According to Boltzmann equation in r2SCAN+rVV10, Ge₂Te₃ in No. 12 (temperature: 300, grain: 20) (remark: relaxed again to a volume 9% smaller than its try's) has an average lattice thermal conductivity at 300 K from the Boltzmann transport equation with r2SCAN of 0.56 W/(m K), a smallest principal value of the lattice thermal conductivity tensor at 300 K from the Boltzmann transport equation with r²SCAN of 0.33 W/(m K), a κ_L,max/κ_L,min at 300 K (r2SCAN, BTE) of 2.05, an average phonon broadening relative to mode frequency at 300 K from the BTE with the r2SCAN functional of 2.83 %, a relative coherence contribution to the lattice thermal conductivity at 300 K (BTE, r2SCAN) of 12.68 % and an isotropically averaged lattice contribution to the thermal conductivity for a crystallite size of 20 nm at 300 K (DFT, r2SCAN) of 0.418 W/(m K).
At the r²SCAN level, thortveitite (Sc2Si2O7) in C2/m shows a modulus of rigidity of 78 GPa and a tensile modulus of 204 GPa. As measured, Sc2Si2O7 (C2/m) has a Young's modulus of 229 GPa (beta (type C), ceramic, 300 K, nanoindentation).
At the r²SCAN level, TiV₂O₄ in No. 227 shows a volume of 10.8 Å³ per atom.
At the G0W0 from r2SCAN (with r2SCAN's spin-orbit coupling added) level, BaZrN₂ in No. 129 shows a calculated lowest direct energy gap at the G0W0 level including spin–orbit interaction of 2.17 eV and a calculated difference between the direct and fundamental band gaps (G0W0+SOC) of 0.00 eV.
At the r²SCAN level, PbTa₃S₆ in No. 193 shows a Fermi velocity (RMS average) of 4.08 10⁵ m/s, an a-axis plasma frequency of 2.76 eV, a plasma frequency ω_p along b of 2.76 eV and a plasma frequency ω_p along c of 0.60 eV.
At the r²SCAN level, Er₂ZnGe₃ in No. 69 (remark: 4f moments left out) shows a magnetization M of 0.00 μB/atom.
According to r2SCAN+rVV10, NiV2Se4 in C2/m has an a-axis plasma frequency of 0.34 eV, a plasma frequency ω_p along b of 0.31 eV, a plasma frequency ω_p along c of 0.40 eV and an ω_p (maximum over directions) of 0.41 eV.
At the r²SCAN level, In₂AlN₃ in No. 36 shows a phonon thermal conductivity κ_ph in the direction where it is highest, from the Boltzmann equation with r2SCAN at 300 K of 52.73 W/(m K).
According to perturbation theory (r2SCAN), stannite-type copper zinc silicon sulfide has an ε_∞ used in AMSET of 6.8.
According to r²SCAN, Ti₃GaC₂ in No. 194 has a ρ(300 K) for 8 nm × 8 nm wire (r2SCAN, SOC-corrected where applicable) of 25.4 μΩ cm, a τ_Drude (300 K, r2SCAN, SOC-corrected where applicable) of 20.0 fs, a Ziman resistivity ρ_e-ph at T = 77 K (r²SCAN plus SOC correction, if any) of 2.39 μΩ cm, an unscreened plasma frequency (r2SCAN, spin-orbit corrected where applicable) of 3.58 eV, a phonon-limited TCR at 300 K (r2SCAN, including any SOC correction) of 0.414 % per K and a maximum-to-minimum directional resistivity ratio of 5.18.
According to r2SCAN+U, SnVO4 in Cmmm has a Λ_50 (r2SCAN+U phonon BTE, 300 K) of 33.8 nm and a 4-phonon to total scattering rate ratio τ_4ph⁻¹/τ_tot⁻¹ for heat-carrying modes (phonon BTE, r2SCAN+U, 300 K) of 5.4 %.
According to r2SCAN+U, FeAlTiO₅ in No. 36 has a density ρ of 4.04 g/cm3 and an E_compound − E_competing phases of 35 meV per atom.